Calculated properties

When GaPO4 (C2221) is measured, the volume is 13.89 Å³/atom (diffraction). With PBE, we obtain for GaPO4 (C2221) a mean atomic volume of 14.1 Å³ per atom.
With LDA, we obtain for AlGaPAs (P-4m2) (4 + 4 superlattice) a theoretical band gap E<sub>g</sub> of 1.01 eV.
With PET-OMat-S (machine-learned potential), we obtain for PbGePAs (Cm) an incompressibility of 46 GPa.
Calculations on TaNbCTe (Imm2) with PBEsol (remark: doubtful: it includes the strain energy of another functional's geometry) yield an enthalpy of formation of 0.00 eV per atom.
With PBE+D3(BJ), we obtain for a nanosheet of BiSbTe<sub>3</sub> (remark: doubtful) an E<sub>vac</sub> − E<sub>CBM</sub> of 4.27 eV.
With PET-OMAD-S (machine-learned potential), we obtain for NbMo<sub>3</sub> (P4/mmm) an incompressibility of 230 GPa.
With PBEsol, we obtain for In<sub>2</sub>Al<sub>2</sub>SbAsP<sub>2</sub> (Pmm2) (m/n superlattice, m = 3, n = 3) a mean atomic volume of 25.4 Å³ per atom.
With PBE+D3(BJ), we obtain for a sheet of Bi2Te3 (two layers, parallel, Te over Bi) an E<sub>vac</sub> − E<sub>CBM</sub> of 4.32 eV.
Calculations on AlBSb<sub>2</sub> (P-4m2) with r²SCAN yield a mean atomic volume of 23.7 Å³ per atom.
With PBEsol, we obtain for Ca4AsPO (P4/mmm) (2 + 2 superlattice) a theoretical band gap E<sub>g</sub> of 1.12 eV.
Calculations on a nanosheet of Ga<sub>2</sub>TeSe (2L, parallel, top-layer Te over bottom-layer Ga) with HSE06@PBE yield a theoretical min. direct gap of 1.617 eV.
With PET-OMAD-S (machine-learned potential), we obtain for In2AlGaP4 (P-4m2) (2 + 2 superlattice) a mean atomic volume of 22.7 Å³ per atom.
Calculations on LiAgTa2O6 (R32) (1 + 1 superlattice) with PBE (remark: doubtful: it includes the strain energy of another functional's geometry) yield an enthalpy of formation of -2.30 eV per atom.
Calculations on a nanosheet of MoTe<sub>2</sub> (parallel bilayer, Te-on-Te stacking) with rev-vdW-DF2 yield a lattice parameter a of 3.544 Å, a mean nearest-neighbour (NN) spacing of 2.736 Å, a thickness d from the bottommost to the topmost atom of 11.46 Å and an interlayer separation d (center to center) of 7.830 Å.
Calculations on TaNbN<sub>2</sub> (P-3m1) with PBEsol yield an enthalpy of formation of -1.32 eV per atom.
With AM05, we obtain for ZrTaSi2 (Pmn21) (remark: doubtful: it includes the strain energy of another functional's geometry) an enthalpy of formation of -0.77 eV per atom.
Calculations on NaAgCl<sub>2</sub> (P4/mmm) (m/n superlattice, m = 3, n = 3) with PBEsol yield a m<sub>e</sub>* of 0.39 mₑ.
Calculations on YNbO4 (I-4m2) with optB88-vdW (remark: doubtful: it includes the strain energy of another functional's geometry) yield an enthalpy of formation of -3.39 eV per atom.
Calculations on a nanosheet of PtS<sub>2</sub> (2L, θ = 180°, S atop S) with PBE yield an ionization potential of 6.04 eV.
With HSE06, we obtain for a nanosheet of BiSbSe<sub>3</sub> (parallel-stacked bilayer with Se directly above non-interfacial Se) a theoretical min. direct gap of 0.742 eV.
With LDA, we obtain for a nanosheet of In<sub>2</sub>SeS (bilayer, one layer rotated by 180°, Se at the hollow site) (remark: doubtful) an E<sub>vac</sub> − E<sub>CBM</sub> of 5.26 eV.
Calculations on CaMgCd<sub>2</sub>Cl<sub>8</sub> (P2<sub>1</sub>/m) (m/n superlattice, m = 2, n = 2) with LDA (VWN) yield a theoretical band gap E<sub>g</sub> of 3.51 eV.
Measurements on Au (Fm-3m) find a = 4.1 Å (fcc, 298 K) and a density of 19.3 g/cm³ (pure). Calculations on face-centered cubic Au with PBEsol yield a lattice parameter a of 4.081 Å, a ρ<sub>calc</sub> of 19.25 g cm⁻³, a mean nearest-neighbour (NN) spacing of 2.885 Å and an average distance between Au and its 12 nearest neighbours of 2.885 Å.
With PBEsol, we obtain for CdAlGaS4 (P2) (2 + 2 superlattice) (remark: doubtful) a harmonic average of the effective mass of holes over crystal directions of 1.370 mₑ.
With HSE06@PBE, we obtain for Ga<sub>3</sub>AlSb<sub>2</sub>As<sub>2</sub> (Amm2) (m/n superlattice, m = 1, n = 1) a theoretical band gap E<sub>g</sub> of 0.72 eV.
With PBE+D3(BJ), we obtain for a sheet of CdSc2Se4 an ionization potential of 5.43 eV.
Calculations on Zn<sub>4</sub>S<sub>2</sub>TeSe (P-4m2) (m/n superlattice, m = 1, n = 1) with Stillinger-Weber (force field) yield an incompressibility of 90 GPa.
With LDA, we obtain for BaSrCd<sub>4</sub>As<sub>4</sub> (P-3m1) (m/n superlattice, m = 2, n = 2) (remark: doubtful: it includes the strain energy of another functional's geometry) an enthalpy of formation of -0.66 eV per atom.
Calculations on MnFeW2Si4 (Pmc21) (2 + 2 superlattice) with PBEsol yield a mean atomic volume of 13.0 Å³ per atom.
Experimentally, Nb (Im-3m) has a density of 8.57 g/cm³ (bc cubic, 293 K) and a = 3.301 Å (cubic). With PBE, we obtain for Nb (Im-3m) a ρ<sub>calc</sub> of 8.506 g cm⁻³, a mean nearest-neighbour (NN) spacing of 2.867 Å, a lattice parameter a of 3.310 Å and an average distance between Nb and its 8 nearest neighbours of 2.867 Å.
With PBEsol, we obtain for InGa<sub>2</sub>AlAs<sub>2</sub>P<sub>2</sub> (Pm) (m/n superlattice, m = 1, n = 1) a mean atomic volume of 22.7 Å³ per atom.
Calculations on Pb<sub>2</sub>Cd<sub>2</sub>Se<sub>2</sub>TeS (Pm) (m/n superlattice, m = 1, n = 1) with LDA yield an enthalpy of formation of -0.44 eV per atom.